Simulation summary

* Fe$_2$NiGa (P4/nmm): DFT-PBE magnetic moment per atom 1.2 μB per atom [observed: Fe2NiGa (inverse Heusler, Hg2CuTi type, F-43m): saturation moment per atom 1.222 μB (SQUID magnetometry)]
* SrAu$_2$SnS$_4$ (I222): vdW-DF-cx magnetic moment per atom 0.0 μB per atom